DFT results

When Ti3Nb3C4Si2 (P3m1) is calculated with LDA (remark: doubtful: it includes the strain energy of another functional's geometry), the ΔHf is -0.79 eV/atom.
We ran r2SCAN+rVV10 on W4Hf3Si5 (Cm) (+1.5% isotropic strain within the (001) plane) and found that its mean density of states in a window of roughly ±0.4 eV centred on EF is 0.465 states/eV per atom.
When Mg4ZnS2Te3 (R3m) is calculated with PET-OMat-S (machine-learned potential), the bulk modulus B is 41 GPa.
We ran WC on InSe (Pnnm) (remark: without LO-TO splitting) and found that its maximum zone-center phonon frequency (no LO-TO splitting) is 224 cm⁻¹. Experiment gives InSe (gamma (layered), R3m) a highest zone-centre phonon of 227 cm⁻¹ (Raman).
We ran PBE on ZnSiN2 (R3m) (remark: doubtful) and found that its static k value is 11.4.
When fcc Cu is calculated with r2SCAN+rVV10, the bulk modulus B is 174 GPa. In experiments on it, the bulk modulus is 140 GPa (293 K, soft).
When CoNiCu2 (P3m1) is calculated with PET-OMat-S (machine-learned potential), the elastic tensor component C44 is 51.51 GPa.
We ran PBE on CuAlCr2Se6 (R3) and found that its net magnetization is 0.47 μB/atom.
When HfWS4 (P-4m2) is calculated with r2SCAN, the ΔHf is -0.72 eV/atom.
When Mg4Cl5F3 (P-43m) is calculated with PET-MAD-S 1.6 (machine-learned potential), the volume per atom is 17.0 Å3/atom.
When Ge3C (C2/m) is calculated with PET-OMat-S (machine-learned potential), the volume per atom is 17.3 Å3/atom.
We ran r2SCAN on PtPd3Ge2Si2 (Pm) (at a pressure of 4 GPa) and found that its volume per atom is 15.2 Å3/atom.
We ran rev-vdW-DF2 on CdPbSSe (R3m) and found that its calculated direct gap Eg,dir is 0.812 eV.
When W3C (Pnma) (-0.8% biaxial strain in the (010) plane) is calculated with LDA, the mean density of states in a window of roughly ±0.4 eV centred on EF is 0.432 states/eV per atom, the E_strain is 3.200 meV per atom and the average in-plane stress (σxx + σyy)/2 (tensile > 0) is -5.079 GPa.
We ran LDA on simple cubic Bi (Pm-3m) and found that its volume per atom is 32.7 Å3/atom. As measured, Bi (R-3m) has a volume of 35.07 Å³/atom (78 K, diffraction).
When ZrTiO4 (I41/amd) (+1.5% isotropic strain within the (100) plane) is calculated with PBE, the calculated direct gap Eg,dir is 3.287 eV. In experiments on unstrained ZrTiO4 (alloy, Pbcn), the band gap is 3.65 eV (diffuse reflectance at room temperature).
When tiemannite (HgSe) (+1.2% isotropic strain within the (001) plane) is calculated with LDA, the lowest q = 0 optical phonon frequency ν_opt (minus sign if imaginary) is 132.0 cm⁻¹.
We ran LDA on AlB7N8 (P-6m2) (at 2 GPa) and found that its calculated electronic band gap is 2.02 eV.
We ran r2SCAN on Ti3AlC2 MAX phase and found that its cell parameter a is 3.072 angstrom, its c is 18.64 angstrom, its ρ is 4.243 g cm⁻³, its mean nearest-neighbour distance is 2.232 angstrom, its shortest bond length from Al to its first coordination sphere is 2.894 angstrom and its longest Al–X distance (X = first-shell neighbor) is 3.072 angstrom. When Ti3AlC2 (P63/mmc) is measured, a = 3.072 Å (hexagonal MAX phase (312), synchrotron powder XRD) and the density is 4.2 g/cm³ (312 MAX phase).
We ran PET-OMat-S (machine-learned potential) on TiNbO4 (Cmmm) (remark: without LO-TO splitting) and found that its maximum zone-center phonon frequency (no LO-TO splitting) is 635 cm⁻¹.
We ran PBE on Li2ScTa (Pmm2) (+0.75% uniaxial strain along [100]) and found that its average band velocity magnitude at EF is 3.377 10⁵ m/s.
We ran CHGNet 0.3.0 (machine-learned potential) on CsCl-type RuAl (remark: without LO-TO splitting) and found that its maximum zone-center phonon frequency (no LO-TO splitting) is 164 cm⁻¹.
When GaBN2 (Pmm2) (with the lattice vectors of AlBN2) is calculated with r2SCAN+D3(BJ) (remark: doubtful), the mh* (harmonic average over directions) is 0.732 m_e.
We ran r2SCAN on CsCl-type SiRu (Pm-3m) (+1.6% biaxial strain parallel to (001), zero out-of-plane strain) and found that its mean density of states in a window of roughly ±0.2 eV centred on EF is 0.114 states/eV per atom.